Simulation summary

Crystal; Symmetry; Case; Theory; Calculated smallest direct gap [eV]; experiment
GaLiSTe; R3m, #160; -; MS2; 1.914; -
SnGeSi2O8; Pmmm, #47; -; WC; 1.739; -
HfTiO4 (hafnium titanate); P-4m2, #115; at the lattice parameters of HfZrO4; GW (G₀W₀@LDA); 3.711; -
wurtzite zinc(II) oxide; P6_3mc, #186; (0001)-plane biaxial strain: +3%, cell clamped out of plane; GW (G₀W₀@PBE); 1.880; unstrained ZnO (P63mc): band gap = 3.2 eV (300 K)
ZrPCl; P3m1, #156; (0001) plane strained biaxially by -2.4%; HSE06 hybrid DFT; 2.395; -
tetragonal lead titanium oxide; P4mm, #99; -; DFT-LDA; 2.166; -
Fe4CeP12; Im-3, #204; at the lattice parameters of CeOs4P12; DFT-LDA; 0.277; unstrained Fe4CeP12 (Im-3): band gap = 0.15 eV (optical spectroscopy)
vacancy-ordered double perovskite cesium hexachlorostannate(IV); Fm-3m, #225; +1.6% [001] uniaxial strain; HSE06@PBE; 3.957; unstrained Cs2SnCl6 (Fm-3m): optical gap = 4.66 eV (diffuse reflectance)